Simulation summary

Crystal	Symmetry	Case	Functional	Remark	Result	experiment
Al4In2AsSb5	P3m1, #156	-	DFT (r2SCAN)	without LO-TO splitting	highest-frequency Γ mode without LO–TO splitting 350 cm⁻¹	-
Al3Ga2AgMg3	P-62m, #189	-	r2SCAN+SOC	-	density of states within about 0.2 eV of the Fermi energy 0.329 states/eV per atom	-
InAl4Sb5	Imm2	+3% biaxial strain in the (001) plane	DFT (PBEsol)	doubtful	direction-averaged optical dielectric constant 13.44; mean long-wavelength refractive index 3.666	-
HfSeTe	P3m1	+1.2% uniaxial strain along [11-20]	HSE06+D3(BJ)	-	calculated band gap 0.00 eV	-
La3Pt6Cu2Au	C2/m	-	DFT (PBEsol)	-	B0 138 GPa	-
Sc2AgGa3	Pmm2	at 16 GPa	DFT (r2SCAN)	doubtful: two programs disagree under PBEsol	minimum first-shell distance around Ga 2.423 Å; longest Ga–neighbour distance in the first coordination sphere 2.475 Å	-
ordered Sr0.5Ca0.5NiSi	P4mm, #99	-	rSCAN	-	density of states within about 0.4 eV of the Fermi energy 0.668 states/eV per atom	-
InPtRhTi	I-4m2, #119	on the lattice of ScRhPtIn	DFT (PBEsol)	-	basal-plane resistivity due to electron-phonon scattering at 300 K 157.0 μΩ cm; e-ph resistivity at 300 K (I ∥ c) 57.17 μΩ cm; electron-phonon coupling strength λ 0.487; electron mean free path λ (300 K) 3.017 nm	-
AlZnSc2	P4/mmm, #123	+3% biaxial strain in the (110) plane	DFT (r2SCAN)	-	average volume per atom 19.8 Å3/atom	-
AlNiPtMg	F-43m, #216	-	PET-OMat-S (machine-learned potential)	-	average volume per atom 14.1 Å3/atom	-
HfSiC2	P6_3mc, #186	at 10 GPa	DFT (PBEsol)	-	calculated band gap 0.87 eV	-
AuRu2Y3	P4/mmm, #123	-	DFT (PBEsol)	-	lowest zone-centre optic mode frequency (negative when imaginary) 58.13 cm⁻¹	-
ordered Ba0.5Sr0.5AlGaO4	P-3, #147	+1% biaxial strain in the (0001) plane	PET-MAD-S 1.6 (machine-learned potential)	-	strain energy 2.051 meV atom⁻¹; average in-plane stress (tensile positive) 2.329 GPa	-
vacancy-ordered double perovskite Rb2SnCl6	Fm-3m	-	DFT (r2SCAN)	-	lattice parameter a 10.18 Å; theoretical density 3.163 g/cm^3; average nearest-neighbor distance 2.704 Å; minimum first-shell distance around Sn 2.448 Å; longest Sn–neighbour distance in the first coordination sphere 2.448 Å	a = 10.12 Å (K2PtCl6 type (J11))
Cd4BeSeTe4	Imm2, #44	-	hybrid DFT (HSE06)	without LO-TO splitting	highest-frequency Γ mode without LO–TO splitting 423 cm⁻¹	-
CdPtSn	F-43m	-	DFT (PBEsol)	-	E_form -0.41 eV atom⁻¹	-
ordered MgGa1.5Al0.5O4	R3m, #160	-2.25% biaxial strain in the (0001) plane	DFT (r2SCAN)	-	lowest zone-centre optic mode frequency (negative when imaginary) 125.0 cm⁻¹; isotropic average of the lattice thermal conductivity tensor at 300 K 23.34 W/(m·K); lattice thermal conductivity perpendicular to the c axis at 300 K 23.52 W/(m·K); κL along the c axis at 300 K 22.98 W/(m·K); mean κ_lat of the monoisotopic crystal at T = 300 K 23.59 W/(m·K)	-
rock-salt scandium nitride	Fm-3m, #225	-3% biaxial strain in the (110) plane	DFT (r2SCAN)	-	strain energy 33.74 meV atom⁻¹; average in-plane stress (tensile positive) -16.55 GPa	-
InGa2AlP4	P3m1	-	DFT (r2SCAN)	-	average volume per atom 21.6 Å3/atom	-
Au2GeO3	Cc	-	MACE-MPA-0+D3(BJ) (machine-learned potential)	-	lowest zone-centre optic mode frequency (negative when imaginary) 29.80 cm⁻¹	-
Ti2GeSSe5	P3m1, #156	-	hybrid DFT (HSE06)	-	calculated band gap 0.00 eV	-
Al5InAsSb5	P3m1, #156	-	DFT (r2SCAN)	-	average volume per atom 29.3 Å3/atom	-
CaLi2OS	P4/mmm, #123	-	hybrid DFT (HSE06)	-	E_form -2.01 eV atom⁻¹	-
GaInO3 II	-	-1.5% uniaxial strain along [11-20]	DFT (r2SCAN)	-	unit-cell edge length c 12.10 Å; theoretical density 6.746 g/cm^3; average nearest-neighbor distance 1.983 Å; minimum first-shell distance around In 2.179 Å; longest In–neighbour distance in the first coordination sphere 2.196 Å; ⟨ε⊥⟩ 0.514 %	unstrained GaInO3 (P63/mmc): a = 3.31, c = 12.039 Å (diffraction)
AuAgBaF6	C2, #5	+4.5% shear strain between [001] and [010]	hybrid DFT (HSE06)	-	calculated direct band gap 2.738 eV; strain energy -0.114 meV atom⁻¹; τ -0.041 GPa	-
Ca3TaN3	Cmcm	-	DFT (r2SCAN)	doubtful	hole eff. mass (directional harmonic avg.) 0.534 m_e	-
Pd2CaAs3P	Imm2, #44	-	DFT (r2SCAN)	-	E_form -0.46 eV atom⁻¹	-
TiHf3N3	R3m, #160	-	DFT (r2SCAN)	-	density of states within about 0.2 eV of the Fermi energy 0.643 states/eV per atom	-
Ga2PBi	P3m1, #156	-	DFT (r2SCAN)	metallic, and in good metals electrons carry most of the heat; the lattice part leaves out scattering by electrons, so may be too high	lowest zone-centre optic mode frequency (negative when imaginary) 41.16 cm⁻¹; isotropic average of the lattice thermal conductivity tensor at 300 K 10.09 W/(m·K); lattice thermal conductivity perpendicular to the c axis at 300 K 11.19 W/(m·K); mean κ_lat of the monoisotopic crystal at T = 300 K 10.18 W/(m·K)	-
BiCu2In	Pmmn, #59	-	SevenNet-0 (machine-learned potential)	-	average volume per atom 20.7 Å3/atom	-
Co9Mo2V	P-3m1, #164	-	DFT (r2SCAN)	-	average volume per atom 11.0 Å3/atom	-
ordered Cs1.5Rb0.5PdTeSe	P1, #1	-	DFT (PBEsol)	-	polycrystalline longitudinal sound velocity 2.535 km/s; aggregate shear-wave velocity VS 1.205 km/s; Debye temperature (elastic) 125.2 K	-